First-principles data

NiSc4O8 (Cmmm), (201) surface, no spin | r²SCAN+U+rVV10 (remark: perhaps lowered by a distortion) | surface formation energy: 0.87 J/m^2
(111)-oriented tetragonal CaTl₂Bi surface (P4/mmm, No. 123) | r²SCAN+rVV10 | surface formation energy: 0.54 J/m^2
monoclinic Y₂MoO₆, substitutional Cr on the Y site | the study of a defect in HSE06 (with r²SCAN's lattice and size correction) | donor ionisation energy EC − ED calculated with HSE06: 1.95 eV | deepest defect transition level measured from the nearer of the VBM and CBM (HSE06): 1.71 eV
orthorhombic Mg₅In₃ (Fmmm, No. 69) | r²SCAN+rVV10 | degree of elongation of the equilibrium particle shape: 1.01 | flatness of the Wulff polyhedron: 1.008 | area-averaged γ of the equilibrium crystal shape (ECS): 0.68 J/m^2 | E_f of a 5 nm nanoparticle: 0.008 eV atom⁻¹
hexagonal TiNb₃S₆ (P6₃22, No. 182) | DFT-r2SCAN | G: 71 GPa | tensile modulus: 170 GPa
(110)-oriented GaP surface | DFT-r2SCAN | IP: 5.49 eV; vs experiment: ionisation energy = 6.01 eV ((110) face)
(103)-oriented tetragonal Ti₄PdZn surface (P4/mmm, No. 123) | DFT-r2SCAN | work function Φ: 4.28 eV
triclinic LaNi₂SbO₆ (P1̄, No. 2) | r²SCAN+U+rVV10 | E_form: -1.99 eV atom⁻¹
hexagonal HfCoGa (P6̄2m, No. 189) | DFT-r2SCAN | ρ: 11.31 g/cm^3 | energy above the lowest-energy combination of other phases: -6 meV per atom | cohesive energy Ec: 5.18 eV atom⁻¹ | density of states at the Fermi energy: 0.58 per eV per atom
tetragonal LaSnO (P4/nmm, No. 129), NSP calculation | DFT-r2SCAN | E_form: -2.36 eV atom⁻¹
B2 FeCo (Pm3̄m, No. 221), neutral Co vacancy | DFT-r2SCAN | ΔM_tot per vacancy: -2.2 μ_B
orthorhombic Mn₃V₂O₈ (Cmce, No. 64) | r²SCAN+U+rVV10 | E_form: -2.29 eV atom⁻¹
(131̄)-oriented monoclinic Cu₂SnSe₂S surface (Cc, No. 9) | DFT-r2SCAN | surface formation energy: 0.35 J/m^2
BaMg2Si2O7 (Cmcm), (110) surface | band alignment in G0W0 (on r²SCAN's bands) | G0W0 ionization potential of the most stable surface: 8.61 eV | EA (G0W0, most stable surface): 1.05 eV
monoclinic ZnMo₂O₇ (P2₁, No. 4), substitutional Ag on the Zn site | the study of a defect (r²SCAN, against HSE06's band edges) | defect formation energy for a midgap Fermi level, minimized over the allowed atomic chemical potentials: 0.93 eV
hexagonal ZrTi₃ (P6₃/mmc, No. 194) | DFT-r2SCAN | compression modulus: 109 GPa
orthorhombic Y₃Ru (Pnma, No. 62) | DFT-r2SCAN | mean atomic volume: 26.9 Å³/atom
orthorhombic Al₂Te₂Se (Imm2, No. 44) | r²SCAN+rVV10 | total magnetic moment per atom: 0.00 μB/atom
(001)-oriented tetragonal Pt₅PbSi surface (P4/mmm, No. 123) | RPBE (remark: on the Pt side of (001), next to Pt) | activation barrier Ea for dissociating gaseous H₂O on the surface, calculated with the RPBE functional: 0.72 eV | ΔE‡(H₂O* dissociation, RPBE): 0.85 eV | DFT-RPBE transition state energy for dissociative chemisorption of H₂O: 0.72 eV | RPBE energy of H₂O fragments coadsorbed on neighboring sites: 0.25 eV
(0001)-oriented hexagonal BaCu surface (P6₃/mmc, No. 194) | RPBE (remark: on (0001), next to Ba and Cu) | activation barrier Ea for dissociating gaseous N₂ on the surface, calculated with the RPBE functional: 1.80 eV | RPBE energy of N₂ fragments coadsorbed on neighboring sites: 0.42 eV | DFT-RPBE transition state energy for dissociative chemisorption of N₂: 1.795 eV
YGa2 (P6/mmm), (11-20) surface | DFT-r2SCAN | surface formation energy: 1.40 J/m^2
tetragonal AcMg₂Si₂ (P4/mmm, No. 123) | DFT-r2SCAN | total magnetic moment per atom: 0.00 μB/atom
monoclinic Ba₂Y₂O₅ (C2/m, No. 12), interstitial H atom | r²SCAN, against HSE06's band edges | EC − ED: 1.35 eV | deepest defect transition level, from the nearer of the VBM and CBM: 1.35 eV | acceptor ionization energy: 3.00 eV | ΔE_form(H_i, q = +1, EF = E_VBM) for a H₂ gas reservoir: -1.67 eV
(112̄0)-oriented rhombohedral BiMg₂FeO₆ surface (R3, No. 146) | HSE06, as a correction to r²SCAN+rVV10 (remark: from the mean of two faces 0.3 eV apart; a learned potential puts a cut that couldn't be used 0.22 J/m² lower) | E_vac − E_VBM (HSE06): 7.26 eV | HSE06 electron affinity of the most stable surface: 4.73 eV